Relaxed structures from a DFT study of Au on Ti's site in Pb2ZrTiO6 (R3m)

They can include metastable forms and reference structures, such as a clean host or a free molecule. Learned potentials proposed many of the starting structures, and made any amorphous part.

A periodic cell (AuO78Pb26Ti12Zr13, charge +1), relaxed in r2SCAN with forces of up to 0.19 eV/Å left:
130
Lattice="11.4679 -3.3105 4.7477 8.6009 1.6552 -9.4954 2.867 8.2762 9.4954" pbc="T T T"
O 9.961 2.436 -7.622
Au 8.601 1.657 -6.392
O 7.155 0.828 -5.304
O 10.042 0.816 -5.307
O 12.909 0.816 -5.325
O 15.782 0.823 -5.311
O 8.607 3.32 -5.296
Pb 11.451 3.308 -4.778
Zr 11.477 0.001 -3.867
Zr 17.172 0.021 -3.898
Zr 8.601 4.975 -3.865
O 12.976 -0.88 -2.878
O 15.677 -0.872 -2.884
O 18.711 -0.862 -2.869
O 5.722 1.755 -2.868
O 11.476 1.757 -2.865
O 17.2 1.757 -2.879
O 7.076 4.096 -2.865
O 10.129 4.103 -2.866
O 12.818 4.097 -2.864
Pb 8.604 1.653 -2.461
Pb 11.471 6.618 -2.455
Pb 14.333 1.674 -2.432
Ti 14.334 -1.647 -1.5
Ti 5.74 3.31 -1.507
Ti 11.467 3.305 -1.501
Ti 17.197 3.312 -1.502
O 2.83 0.004 -0.574
O 8.599 0.004 -0.577
O 14.333 0.002 -0.574
O 4.286 2.479 -0.559
O 7.162 2.478 -0.573
O 10.031 2.487 -0.574
O 12.9 2.486 -0.566
O 15.765 2.487 -0.573
O 18.643 2.492 -0.574
O 11.471 4.976 -0.553
O 17.2 4.969 -0.576
O 10.051 7.466 -0.577
O 12.882 7.472 -0.576
Pb 5.759 -0.015 -0.04
Pb 11.47 0.009 -0.037
Pb 17.224 -0.008 -0.036
Pb 8.589 4.956 -0.04
Pb 14.35 4.957 -0.037
Zr 2.903 1.672 0.85
Zr 11.466 6.59 0.848
Zr 8.604 1.655 0.872
Zr 14.339 1.652 0.879
Zr 17.216 6.612 0.872
O 11.466 -1.573 1.883
O 4.392 0.774 1.871
O 7.088 0.763 1.871
O 10.12 0.768 1.871
O 12.82 0.766 1.876
O 15.851 0.772 1.881
O 2.866 3.406 1.87
O 8.589 3.414 1.868
O 14.344 3.413 1.872
O 20.08 3.399 1.878
O 9.947 5.745 1.867
O 12.987 5.747 1.868
O 18.734 5.738 1.872
O 7.255 5.765 1.873
O 15.68 5.759 1.873
O 11.464 8.365 1.876
Pb 8.612 -1.648 2.292
Pb 14.339 -1.646 2.291
Pb 5.745 3.313 2.319
Pb 11.472 3.304 2.309
Pb 17.208 3.304 2.308
Pb 8.511 8.222 2.293
Pb 14.416 8.226 2.295
Ti 5.737 0.008 3.242
Ti 11.469 0.004 3.242
Ti 8.603 4.962 3.242
Ti 14.332 4.962 3.241
Ti 20.072 4.968 3.249
O 10.045 -0.861 4.169
O 12.884 -0.865 4.177
O 11.468 1.649 4.177
O 5.74 1.653 4.176
O 17.2 1.652 4.178
O 4.303 4.141 4.173
O 7.163 4.139 4.169
O 10.03 4.133 4.17
O 12.902 4.132 4.17
O 15.771 4.137 4.169
O 18.638 4.139 4.175
O 8.586 6.625 4.171
O 14.346 6.624 4.173
O 20.095 6.623 4.175
Pb 8.602 1.677 4.709
Pb 14.32 1.666 4.708
Pb 5.731 6.614 4.71
Pb 17.2 6.607 4.706
Pb 11.471 6.66 4.709
Zr 5.733 3.314 5.627
Zr 11.467 3.33 5.616
Zr 17.189 3.307 5.615
Zr 8.592 8.273 5.628
O 7.259 2.44 6.618
O 9.958 2.427 6.62
O 12.97 2.419 6.62
O 15.669 2.438 6.615
O 5.732 5.075 6.62
O 11.467 5.069 6.624
O 17.219 5.065 6.618
O 4.381 7.408 6.625
O 7.084 7.415 6.626
O 10.116 7.398 6.623
O 12.819 7.398 6.621
Pb 11.47 0.105 7.044
Pb 14.329 4.975 7.047
Pb 8.604 4.972 7.061
Ti 14.341 1.656 7.989
Ti 5.733 6.62 7.996
Ti 11.469 6.625 7.987
O 12.896 0.835 8.922
O 14.337 3.313 8.913
O 7.165 5.802 8.928
O 10.032 5.796 8.922
O 12.9 5.79 8.919
O 15.763 5.797 8.911
O 18.631 5.789 8.919
Pb 11.475 3.316 9.456
Zr 14.338 4.966 10.349
O 12.829 4.088 11.374
O 8.599 6.712 11.375
Pb 14.348 4.984 14.012

A periodic cell (AuO78Pb26Ti12Zr13, charge -3), relaxed in r2SCAN:
130
Lattice="11.4679 -3.3105 4.7477 8.6009 1.6552 -9.4954 2.867 8.2762 9.4954" pbc="T T T"
Pb 8.571 1.649 -9.386
Au 8.067 1.903 -5.371
O 8.985 3.681 -5.382
O 10.453 1.019 -5.263
O 13.195 0.668 -5.14
Pb 11.319 3.211 -4.883
Zr 17.155 0.082 -3.907
Zr 11.491 -0.001 -3.836
Zr 8.602 5.03 -3.823
O 18.47 -1.111 -3.039
O 15.571 -0.739 -2.93
O 5.826 1.738 -2.858
O 7.032 4.158 -2.899
O 12.934 -1.029 -2.813
O 11.668 1.748 -2.803
O 17.284 1.769 -2.812
O 10.036 3.943 -2.831
O 12.778 4.253 -2.755
Pb 8.602 1.668 -2.419
Pb 14.308 1.689 -2.435
Pb 11.485 6.647 -2.434
Ti 14.336 -1.657 -1.493
Ti 11.468 3.307 -1.505
Ti 17.247 3.293 -1.476
Ti 5.767 3.354 -1.511
O 15.884 -2.311 -0.578
O 2.836 -0.008 -0.567
O 14.247 0.039 -0.575
O 4.419 2.417 -0.555
O 7.261 2.621 -0.568
O 11.294 4.945 -0.559
O 17.088 4.992 -0.578
O 12.987 7.257 -0.615
O 8.453 -0.029 -0.513
O 10.13 2.352 -0.528
O 15.8 2.468 -0.538
O 12.968 2.616 -0.528
O 18.649 2.616 -0.467
O 10.052 7.551 -0.53
Pb 14.359 4.949 -0.062
Pb 5.794 -0.026 -0.026
Pb 11.49 0.008 -0.034
Pb 17.085 0.018 -0.044
Pb 8.569 4.942 -0.023
Zr 2.971 1.71 0.841
Zr 8.629 1.65 0.886
Zr 14.337 1.683 0.884
Zr 11.45 6.535 0.871
Zr 17.171 6.628 0.881
O 1.344 0.974 1.683
O 12.731 0.924 1.843
O 6.998 0.952 1.846
O 18.635 5.611 1.844
O 11.71 8.272 1.753
O 11.617 -1.532 1.889
O 10.059 0.678 1.916
O 15.767 0.674 1.92
O 8.735 3.408 1.857
O 14.459 3.388 1.919
O 20.188 3.444 1.939
O 7.171 5.588 1.89
O 12.939 5.598 1.887
O 15.669 5.764 1.901
O 4.312 0.669 1.959
O 2.842 3.414 1.955
O 9.868 5.875 1.955
Pb 8.722 8.407 2.189
Pb 8.566 -1.65 2.27
Pb 14.358 -1.64 2.302
Pb 5.811 3.325 2.312
Pb 11.482 3.266 2.331
Pb 17.159 3.416 2.307
Pb 13.98 8.515 2.254
Ti 5.712 0.001 3.275
Ti 11.484 -0.009 3.265
Ti 8.591 4.987 3.281
Ti 14.325 5.012 3.258
Ti 20.066 4.985 3.258
O 7.326 -0.659 4.088
O 13.039 -0.669 4.127
O 7.217 3.93 4.131
O 19.888 6.673 4.089
O 9.968 8.43 4.103
O 10.154 -0.884 4.238
O 5.663 1.641 4.21
O 11.417 1.672 4.189
O 17.156 1.671 4.17
O 12.961 4.037 4.192
O 18.669 4.093 4.203
O 10.076 4.208 4.207
O 15.801 4.186 4.199
O 4.384 4.273 4.176
O 14.253 6.59 4.24
O 8.304 6.451 4.345
Pb 8.562 1.725 4.715
Pb 14.346 1.777 4.693
Pb 5.74 6.575 4.689
Pb 11.469 6.622 4.704
Pb 17.175 6.675 4.698
Zr 5.683 3.284 5.628
Zr 17.225 3.343 5.643
Zr 11.464 3.314 5.65
Zr 8.561 8.248 5.655
O 7.2 2.375 6.613
O 12.975 2.416 6.632
O 15.649 2.508 6.588
O 5.902 5.07 6.573
O 6.95 7.521 6.623
O 12.737 7.543 6.643
O 9.895 2.553 6.656
O 17.274 5.043 6.7
O 11.593 5.06 6.663
O 4.289 7.264 6.666
O 10.036 7.288 6.671
Pb 11.705 -0.147 6.914
Pb 8.559 4.918 7.042
Pb 14.352 4.991 7.068
Ti 14.339 1.7 8.026
Ti 5.729 6.631 7.999
Ti 11.457 6.61 8.006
O 14.34 3.408 8.9
O 7.229 5.87 8.915
O 12.972 5.905 8.934
O 10.099 5.695 8.953
O 15.861 5.777 9.015
O 12.976 1.018 9.059
Pb 11.465 3.31 9.45
Zr 14.346 4.979 10.4
O 12.751 4.189 11.352
O 8.807 6.73 11.363

A periodic cell (AuO78Pb26Ti12Zr13, charge -2, atomic moments summing to 0.9 μB), relaxed in r2SCAN:
130
Lattice="11.4679 -3.3105 4.7477 8.6009 1.6552 -9.4954 2.867 8.2762 9.4954" pbc="T T T"
Pb 8.62 1.654 -9.349
O 10.164 2.267 -7.6
Au 9.03 1.872 -5.54
O 10.05 0.156 -5.409
O 8.183 3.674 -5.41
O 15.647 0.805 -5.292
O 12.772 0.979 -5.341
O 6.938 1.024 -5.199
Pb 11.594 3.372 -4.784
Zr 17.085 0.051 -3.905
Zr 11.482 -0.035 -3.849
Zr 8.592 5.031 -3.84
O 18.697 -0.715 -3.05
O 13.082 -0.74 -2.867
O 11.358 1.741 -2.888
O 12.855 3.991 -2.886
O 10.132 4.141 -2.896
O 15.745 -0.94 -2.767
O 5.554 1.741 -2.793
O 17.213 1.766 -2.799
O 7.116 3.997 -2.847
Pb 14.275 1.649 -2.402
Pb 8.58 1.664 -2.383
Pb 11.453 6.679 -2.429
Ti 14.352 -1.66 -1.464
Ti 5.735 3.342 -1.495
Ti 11.441 3.297 -1.513
Ti 17.177 3.354 -1.474
O 2.995 0.038 -0.585
O 12.827 2.401 -0.577
O 9.967 2.565 -0.575
O 15.674 2.613 -0.554
O 11.532 4.95 -0.61
O 9.954 7.341 -0.578
O 12.86 7.508 -0.56
O 8.698 -0.001 -0.541
O 14.351 0.022 -0.539
O 7.115 2.395 -0.547
O 4.247 2.613 -0.548
O 18.562 2.667 -0.465
Pb 17.301 -0.07 -0.095
Pb 5.718 0.021 -0.04
Pb 11.493 0.003 -0.026
Pb 14.407 4.926 -0.023
Pb 8.579 4.962 -0.012
Zr 14.354 1.637 0.908
Zr 2.882 1.725 0.876
Zr 8.585 1.659 0.905
Zr 11.489 6.533 0.865
Zr 17.19 6.654 0.896
O 4.49 0.917 1.828
O 11.251 8.273 1.76
O 11.33 -1.53 1.897
O 7.159 0.677 1.913
O 12.855 0.708 1.901
O 10.189 0.919 1.873
O 2.816 3.424 1.944
O 8.498 3.399 1.896
O 14.205 3.413 1.867
O 19.935 3.443 1.924
O 9.999 5.618 1.891
O 15.76 5.608 1.888
O 7.293 5.791 1.911
O 18.756 5.834 1.858
O 15.876 0.918 1.976
O 13.063 5.867 1.951
Pb 14.243 8.305 2.221
Pb 14.402 -1.659 2.311
Pb 8.6 -1.62 2.301
Pb 11.449 3.26 2.331
Pb 17.201 3.309 2.321
Pb 5.706 3.379 2.313
Pb 8.98 8.531 2.289
Ti 5.68 0.031 3.234
Ti 11.459 0.004 3.265
Ti 8.601 5.016 3.265
Ti 14.353 4.958 3.275
Ti 20.064 4.981 3.274
O 9.917 -0.664 4.144
O 12.824 -0.852 4.246
O 17.344 1.649 4.231
O 5.744 1.694 4.166
O 11.527 1.681 4.193
O 9.982 4.044 4.19
O 15.731 3.959 4.17
O 4.259 4.104 4.205
O 7.136 4.211 4.209
O 12.869 4.215 4.215
O 18.563 4.239 4.194
O 8.712 6.615 4.228
O 20.082 6.653 4.164
O 14.632 6.492 4.293
Pb 14.373 1.709 4.734
Pb 8.602 1.754 4.692
Pb 11.441 6.586 4.687
Pb 17.148 6.582 4.712
Pb 5.721 6.668 4.719
Zr 5.738 3.349 5.633
Zr 11.473 3.321 5.653
Zr 17.237 3.332 5.664
Zr 8.584 8.272 5.665
O 9.948 2.423 6.625
O 15.745 2.373 6.633
O 7.271 2.497 6.606
O 17.03 5.093 6.642
O 7.106 7.282 6.645
O 4.432 7.495 6.62
O 13.036 2.53 6.657
O 5.623 5.063 6.663
O 11.348 5.05 6.681
O 12.888 7.277 6.673
O 10.173 7.508 6.656
Pb 11.201 -0.085 6.925
Pb 8.618 5.005 7.072
Pb 14.351 4.964 7.082
Ti 14.278 1.66 8.027
Ti 5.727 6.631 8.014
Ti 11.48 6.625 8.014
O 14.426 3.339 8.945
O 8.574 3.398 8.898
O 9.974 5.88 8.938
O 15.658 5.911 8.931
O 12.887 0.94 9.021
O 12.817 5.71 8.985
O 7.111 5.774 8.967
O 18.458 5.714 9.072
Pb 11.43 3.328 9.465
Zr 14.319 4.983 10.4
O 12.863 3.994 11.393
O 8.504 6.738 11.395

A periodic cell (AuO78Pb26Ti12Zr13, atomic moments summing to 1 μB), relaxed in r2SCAN:
130
Lattice="11.4679 -3.3105 4.7477 8.6009 1.6552 -9.4954 2.867 8.2762 9.4954" pbc="T T T"
O 10.132 2.203 -7.821
Au 8.584 1.653 -6.365
O 9.976 0.704 -5.269
O 15.694 0.735 -5.281
O 6.827 0.942 -5.257
O 12.834 0.903 -5.318
O 8.766 3.357 -5.316
Pb 11.402 3.299 -4.785
Zr 11.455 -0.007 -3.869
Zr 17.177 -0.004 -3.886
Zr 8.577 4.964 -3.858
O 13.023 -0.77 -2.874
O 18.77 -0.743 -2.871
O 11.32 1.74 -2.851
O 17.058 1.745 -2.867
O 7.124 3.919 -2.884
O 12.844 3.964 -2.855
O 10.155 4.185 -2.865
O 15.733 -0.993 -2.845
O 5.492 1.726 -2.84
Pb 8.626 1.654 -2.451
Pb 14.321 1.636 -2.442
Pb 11.458 6.643 -2.441
Ti 14.292 -1.672 -1.486
Ti 5.738 3.322 -1.509
Ti 11.46 3.306 -1.496
Ti 17.171 3.282 -1.491
O 2.963 0.015 -0.633
O 8.67 -0.021 -0.564
O 14.395 -0.014 -0.56
O 7.08 2.367 -0.57
O 12.814 2.387 -0.555
O 18.559 2.4 -0.562
O 4.214 2.611 -0.586
O 9.951 2.563 -0.573
O 15.673 2.571 -0.573
O 17.257 4.954 -0.567
O 9.94 7.343 -0.552
O 11.56 4.967 -0.548
O 12.791 7.587 -0.538
Pb 17.204 -0.087 -0.051
Pb 5.774 -0.037 -0.034
Pb 11.459 0.001 -0.039
Pb 14.309 4.933 -0.032
Pb 8.57 4.971 -0.031
Zr 2.947 1.712 0.839
Zr 8.586 1.649 0.875
Zr 14.329 1.638 0.889
Zr 11.436 6.605 0.877
Zr 17.176 6.601 0.893
O 11.292 -1.576 1.881
O 7.143 0.632 1.88
O 12.847 0.665 1.881
O 4.459 0.862 1.866
O 10.153 0.869 1.874
O 15.895 0.89 1.891
O 2.701 3.389 1.911
O 8.427 3.386 1.884
O 14.178 3.394 1.872
O 19.907 3.374 1.905
O 9.961 5.624 1.875
O 15.713 5.621 1.898
O 7.254 5.809 1.89
O 13.003 5.824 1.885
O 18.737 5.797 1.88
O 11.271 8.307 1.958
Pb 14.375 -1.656 2.268
Pb 8.613 -1.641 2.295
Pb 5.768 3.337 2.32
Pb 11.456 3.308 2.307
Pb 17.179 3.33 2.306
Pb 8.547 8.274 2.348
Pb 14.356 8.31 2.281
Ti 11.456 -0.003 3.248
Ti 14.306 4.971 3.248
Ti 5.721 -0.003 3.255
Ti 8.578 4.966 3.26
Ti 20.044 4.964 3.272
O 12.805 -0.947 4.178
O 9.952 -0.761 4.168
O 5.824 1.644 4.176
O 11.53 1.641 4.183
O 17.313 1.645 4.18
O 9.95 4.04 4.178
O 15.669 4.004 4.181
O 4.217 4.052 4.197
O 7.083 4.209 4.195
O 12.821 4.2 4.18
O 18.543 4.228 4.193
O 8.639 6.594 4.198
O 14.403 6.588 4.207
O 20.108 6.613 4.184
Pb 11.608 -3.258 4.559
Pb 8.561 1.654 4.715
Pb 14.306 1.711 4.695
Pb 5.705 6.607 4.711
Pb 11.47 6.64 4.718
Pb 17.208 6.617 4.713
Zr 5.695 3.296 5.638
Zr 11.432 3.312 5.623
Zr 17.171 3.309 5.627
Zr 8.56 8.239 5.673
O 9.965 2.345 6.631
O 15.701 2.316 6.616
O 7.277 2.522 6.624
O 12.995 2.506 6.619
O 11.313 5.06 6.622
O 17.033 5.06 6.624
O 7.073 7.231 6.622
O 12.86 7.273 6.635
O 4.379 7.471 6.625
O 10.148 7.491 6.645
O 5.551 5.026 6.667
Pb 14.293 4.982 7.049
Pb 11.482 0.067 7.055
Pb 8.585 4.901 7.063
Ti 14.319 1.651 8.003
Ti 5.729 6.606 8.003
Ti 11.435 6.606 8.004
O 12.815 0.936 8.946
O 14.404 3.307 8.916
O 12.789 5.669 8.932
O 9.944 5.867 8.938
O 15.632 5.898 8.911
O 18.442 5.64 8.978
O 7.071 5.695 8.96
Pb 11.442 3.298 9.466
Zr 14.299 4.956 10.361
O 12.833 3.969 11.376
O 8.465 6.696 11.388

A periodic cell (AuO36Pb12Ti5Zr6, charge -1), relaxed in r2SCAN with forces of up to 0.24 eV/Å left:
60
Lattice="5.7339 -6.621 -4.7477 -2.867 8.2762 -4.7477 5.7339 6.621 4.7477" pbc="T T T"
O 4.468 2.526 -7.102
Au 3.157 1.78 -5.782
O 4.274 0.161 -5.484
O 2.351 3.574 -5.47
O 7.147 5.732 -5.361
O 5.971 -1.754 -5.279
O 4.319 5.724 -5.29
O 1.451 5.946 -5.265
Pb 5.914 3.278 -4.819
Pb 8.332 8.133 -4.832
Zr 5.74 -0.068 -3.896
Zr 8.64 4.856 -3.887
Zr 2.893 4.988 -3.885
O 8.396 6.626 -3.062
O 7.102 8.996 -3.063
O 4.21 -0.946 -2.88
O 7.273 -0.886 -2.858
O 5.626 1.682 -2.916
O 1.359 4.022 -2.891
O 4.297 3.983 -2.861
O 1.571 9.152 -2.92
O 7.069 4.021 -2.848
O 2.753 6.7 -2.822
O 4.2 8.997 -2.803
Pb 5.422 -3.316 -2.54
Pb 8.585 1.501 -2.458
Pb 0 6.387 -2.508
Pb 6.11 6.852 -2.489
Pb 2.885 1.682 -2.365
Ti 2.779 -1.676 -1.475
Ti 8.523 -1.738 -1.52
Ti -0.035 3.222 -1.483
Ti 5.694 3.337 -1.53
Ti 2.891 8.183 -1.507
O 8.646 -0.046 -0.593
O 7.066 2.368 -0.617
O 1.357 7.501 -0.561
O 2.748 9.901 -0.578
O 2.888 -0.011 -0.486
O 1.405 2.401 -0.495
O 4.255 2.471 -0.548
O 9.987 2.517 -0.527
O 5.749 4.916 -0.508
O 4.253 7.452 -0.471
O 4.349 12.352 -0.482
O 7.231 7.491 -0.325
Pb 5.523 -0.013 -0.103
Pb 2.823 4.855 -0.096
Pb 8.549 4.986 -0.084
Pb 5.79 9.87 -0.073
Zr 8.441 1.671 0.847
Zr 2.754 1.578 0.937
Zr 5.702 6.561 0.914
O 2.964 3.419 1.825
O 4.213 5.763 1.935
O 5.642 8.341 1.946
O 8.663 3.337 1.987
O 7.235 5.711 1.958
O 4.397 10.784 2.015
Pb 5.528 3.17 2.24

A periodic cell (AuO78Pb26Ti12Zr13, charge -1), relaxed in r2SCAN:
130
Lattice="11.4679 -3.3105 4.7477 8.6009 1.6552 -9.4954 2.867 8.2762 9.4954" pbc="T T T"
O 10.211 2.561 -7.125
Au 8.898 1.836 -5.788
O 10.012 0.212 -5.483
O 8.087 3.631 -5.476
O 15.687 0.808 -5.33
O 12.813 0.914 -5.34
O 7.246 0.926 -5.07
Pb 11.618 3.39 -4.805
Zr 11.471 -0.033 -3.875
Zr 17.097 0.084 -3.901
Zr 8.58 5.005 -3.872
O 18.623 -0.876 -3.081
O 13.005 -0.817 -2.858
O 11.412 1.745 -2.921
O 7.055 4.109 -2.852
O 10.072 4.057 -2.921
O 12.827 4.091 -2.857
O 15.676 -0.867 -2.832
O 5.664 1.769 -2.8
O 17.263 1.767 -2.798
Pb 11.444 6.653 -2.452
Pb 14.264 1.633 -2.398
Pb 8.57 1.664 -2.381
Ti 14.381 -1.668 -1.475
Ti 5.701 3.319 -1.475
Ti 11.432 3.291 -1.532
Ti 17.165 3.363 -1.49
O 8.646 0.006 -0.555
O 14.32 0.02 -0.556
O 12.847 2.441 -0.58
O 9.998 2.497 -0.588
O 11.413 4.944 -0.621
O 17.126 5.042 -0.602
O 10.03 7.444 -0.618
O 12.909 7.391 -0.597
O 2.85 0.003 -0.474
O 4.258 2.51 -0.521
O 7.146 2.468 -0.545
O 15.727 2.545 -0.548
O 18.631 2.699 -0.524
Pb 5.684 0.037 -0.029
Pb 11.481 -0.006 -0.022
Pb 17.203 -0.019 -0.034
Pb 8.572 4.935 -0.005
Pb 14.413 4.93 -0.04
Zr 11.482 6.524 0.846
Zr 14.324 1.639 0.902
Zr 8.588 1.651 0.901
Zr 2.812 1.663 0.957
O 11.344 8.314 1.666
O 4.473 0.885 1.837
O 11.438 -1.545 1.911
O 7.126 0.734 1.909
O 12.839 0.738 1.916
O 10.169 0.844 1.871
O 8.617 3.401 1.885
O 14.286 3.418 1.867
O 20.044 3.427 1.883
O 2.972 3.456 1.883
O 7.253 5.722 1.925
O 9.957 5.716 1.897
O 15.708 5.691 1.853
O 13.032 5.821 1.932
O 18.719 5.751 1.868
O 15.826 0.84 1.963
Pb 14.293 8.123 2.241
Pb 8.565 -1.625 2.298
Pb 5.664 3.324 2.299
Pb 11.397 3.264 2.337
Pb 17.202 3.272 2.331
Pb 9.015 8.547 2.291
Pb 14.324 -1.645 2.384
Ti 5.677 0.014 3.236
Ti 20.042 4.962 3.236
Ti 11.45 0 3.278
Ti 14.353 4.922 3.262
Ti 8.586 5.031 3.267
O 9.955 -0.739 4.146
O 20.088 6.639 4.134
O 17.239 1.645 4.24
O 5.693 1.682 4.182
O 11.485 1.674 4.184
O 7.196 4.13 4.211
O 10.021 4.087 4.176
O 15.787 4.055 4.164
O 4.307 4.152 4.196
O 12.907 4.168 4.208
O 18.625 4.154 4.196
O 14.563 6.544 4.213
O 12.848 -0.841 4.287
O 8.657 6.617 4.262
Pb 14.372 1.662 4.739
Pb 8.602 1.813 4.675
Pb 22.742 6.544 4.69
Pb 11.419 6.633 4.702
Pb 17.143 6.585 4.717
Pb 5.717 6.66 4.74
Zr 11.485 3.341 5.642
Zr 5.75 3.352 5.638
Zr 17.238 3.328 5.671
Zr 8.584 8.292 5.673
O 7.249 2.434 6.61
O 9.931 2.465 6.606
O 13 2.453 6.648
O 15.696 2.485 6.65
O 5.753 5.096 6.63
O 17.128 5.099 6.635
O 4.39 7.417 6.648
O 12.812 7.363 6.623
O 11.441 5.043 6.691
O 7.065 7.439 6.674
O 10.089 7.397 6.701
Pb 11.237 0.055 6.967
Pb 14.386 4.948 7.079
Pb 8.63 5.042 7.061
Ti 14.297 1.662 8.009
Ti 5.713 6.635 8.033
Ti 11.486 6.627 8.006
O 12.914 0.827 8.948
O 14.359 3.323 8.946
O 7.17 5.833 8.938
O 15.775 5.805 8.948
O 10.051 5.794 8.963
O 12.916 5.803 8.95
O 18.64 5.832 8.995
Pb 11.445 3.334 9.442
Zr 8.604 4.989 10.376
Zr 14.328 4.983 10.39
O 12.822 4.076 11.367
O 8.55 6.737 11.381

A periodic cell (AuO36Pb12Ti5Zr6, charge -1), relaxed in r2SCAN:
60
Lattice="5.7339 -6.621 -4.7477 -2.867 8.2762 -4.7477 5.7339 6.621 4.7477" pbc="T T T"
O 3.328 -0.049 -8.085
O 4.128 2.509 -7.591
Au 2.794 1.583 -6.328
O 5.538 -1.672 -5.275
O 4.388 0.876 -5.329
O 7.208 5.821 -5.347
O 1.461 5.919 -5.26
O 3.192 3.69 -5.209
O 4.377 6 -5.162
Pb 3.033 -1.752 -4.895
Pb 5.451 3.262 -4.854
Zr 8.502 4.801 -3.96
Zr 5.767 -0.017 -3.899
Zr 2.756 5.001 -3.801
O 4.076 -0.717 -2.873
O 5.564 1.777 -2.859
O 3.058 6.805 -2.853
O 4.169 9.206 -2.882
O 7.106 -0.932 -2.774
O 1.303 4.077 -2.78
O 4.37 4.231 -2.773
O 1.428 8.98 -2.774
O 7.06 4.159 -2.704
O 7.09 8.977 -2.721
Pb -0.211 6.518 -2.565
Pb 3.002 1.512 -2.484
Pb 8.805 1.558 -2.521
Pb 5.537 6.465 -2.49
Pb 5.927 -3.344 -2.433
Ti 2.885 -1.742 -1.547
Ti 8.635 -1.666 -1.49
Ti 0.027 3.26 -1.505
Ti 5.758 3.287 -1.498
Ti 2.8 8.215 -1.507
O 4.451 12.077 -0.706
O 8.571 0.061 -0.587
O 9.948 2.521 -0.581
O 4.347 7.482 -0.568
O 2.928 9.851 -0.567
O 2.663 -0.063 -0.5
O 4.21 2.427 -0.541
O 1.338 2.485 -0.472
O 7.069 2.489 -0.478
O 1.525 7.353 -0.454
O 5.546 4.895 -0.446
O 7.238 7.304 -0.358
Pb 0.181 -0.111 -0.231
Pb 5.916 -0.046 -0.118
Pb 5.566 9.849 -0.116
Pb 2.951 4.902 -0.05
Zr 8.663 1.617 0.849
Zr 2.893 1.602 0.875
Zr 5.783 6.572 0.857
O 8.686 3.459 1.783
O 4.068 5.84 1.839
O 4.352 10.633 1.834
O 2.766 3.382 1.931
O 5.603 8.302 1.967
O 7.054 5.627 2.077
Pb 5.916 3.205 2.177

A periodic cell (AuO78Pb26Ti12Zr13, charge -1), relaxed in r2SCAN:
130
Lattice="11.4679 -3.3105 4.7477 8.6009 1.6552 -9.4954 2.867 8.2762 9.4954" pbc="T T T"
O 9.84 2.608 -7.594
Au 8.542 1.627 -6.346
O 7.217 0.592 -5.262
O 10.142 0.943 -5.32
O 13.013 0.763 -5.24
O 8.801 3.755 -5.229
Pb 11.194 3.317 -4.85
Zr 11.482 0.036 -3.886
Zr 17.218 0.031 -3.868
Zr 8.544 5.059 -3.757
O 15.59 -0.717 -2.901
O 11.506 1.813 -2.893
O 18.542 -1.038 -2.791
O 12.908 -0.923 -2.832
O 5.845 1.763 -2.841
O 17.283 1.78 -2.826
O 10.107 4.147 -2.816
O 7.014 4.189 -2.803
O 12.799 4.252 -2.776
Pb 11.455 6.511 -2.506
Pb 8.615 1.618 -2.441
Pb 14.403 1.654 -2.442
Ti 14.332 -1.623 -1.489
Ti 11.472 3.285 -1.518
Ti 17.228 3.341 -1.481
Ti 5.729 3.351 -1.466
O 13.019 7.169 -0.743
O 8.471 0.054 -0.581
O 14.307 0.052 -0.574
O 10.048 2.407 -0.593
O 15.799 2.462 -0.562
O 11.329 4.927 -0.561
O 17.069 5.03 -0.576
O 10.098 7.578 -0.555
O 2.655 -0.042 -0.502
O 4.322 2.395 -0.527
O 12.923 2.547 -0.544
O 7.187 2.615 -0.52
O 18.643 2.7 -0.457
Pb 14.395 4.941 -0.077
Pb 5.743 0.047 -0.008
Pb 11.473 0.006 -0.027
Pb 17.181 0 0.014
Pb 8.563 4.944 -0.028
Zr 11.47 6.493 0.817
Zr 2.848 1.699 0.899
Zr 8.606 1.665 0.879
Zr 14.335 1.666 0.885
O 12.01 8.262 1.441
O 5.874 -1.509 1.898
O 11.583 -1.504 1.903
O 4.289 0.701 1.909
O 10.087 0.749 1.887
O 15.803 0.667 1.871
O 7.007 0.945 1.88
O 12.772 0.913 1.902
O 14.51 3.392 1.909
O 8.748 3.451 1.85
O 20.192 3.558 1.927
O 12.966 5.596 1.874
O 7.196 5.672 1.868
O 18.656 5.722 1.902
O 15.663 5.818 1.882
O 9.885 5.931 1.939
O 2.862 3.425 1.969
Pb 14.27 8.292 2.218
Pb 8.586 -1.7 2.31
Pb 14.347 -1.665 2.332
Pb 11.462 3.231 2.317
Pb 5.763 3.33 2.312
Pb 17.105 3.436 2.311
Pb 8.535 8.254 2.314
Ti 14.3 5.002 3.248
Ti 5.718 0.022 3.28
Ti 11.466 0.002 3.281
Ti 8.604 4.989 3.26
Ti 20.076 4.985 3.279
O 7.212 4.041 4.124
O 10.075 -0.843 4.218
O 7.231 -0.681 4.211
O 12.947 -0.718 4.204
O 5.656 1.699 4.174
O 11.386 1.694 4.189
O 17.088 1.682 4.197
O 12.965 4.046 4.187
O 18.681 4.131 4.226
O 10.069 4.248 4.206
O 15.814 4.241 4.193
O 4.356 4.319 4.214
O 8.413 6.609 4.229
O 14.239 6.628 4.201
O 19.949 6.693 4.183
Pb 8.593 1.656 4.723
Pb 14.301 1.737 4.722
Pb 5.72 6.608 4.686
Pb 11.448 6.717 4.713
Pb 17.212 6.677 4.707
Zr 5.701 3.289 5.609
Zr 11.452 3.364 5.638
Zr 17.192 3.351 5.626
Zr 8.576 8.287 5.652
O 5.973 5.111 6.533
O 7.222 2.411 6.61
O 12.962 2.44 6.619
O 15.636 2.539 6.612
O 4.318 7.32 6.638
O 10.049 7.3 6.64
O 12.735 7.574 6.611
O 9.915 2.55 6.66
O 11.623 5.105 6.655
O 17.309 5.095 6.668
O 6.997 7.583 6.669
Pb 8.517 4.943 7.033
Pb 11.578 0.073 7.133
Pb 14.292 5.037 7.051
Ti 14.344 1.74 8.019
Ti 5.723 6.593 7.976
Ti 11.44 6.632 7.999
O 14.316 3.458 8.891
O 7.217 5.912 8.931
O 18.712 5.944 8.938
O 12.97 5.97 8.934
O 12.943 1.089 9.04
O 10.101 5.763 8.966
O 15.834 5.836 8.989
Pb 2.96 8.165 9.329
Pb 11.495 3.328 9.47
Zr 8.606 5.011 10.38
Zr 14.344 5.006 10.382
O 12.755 4.3 11.394
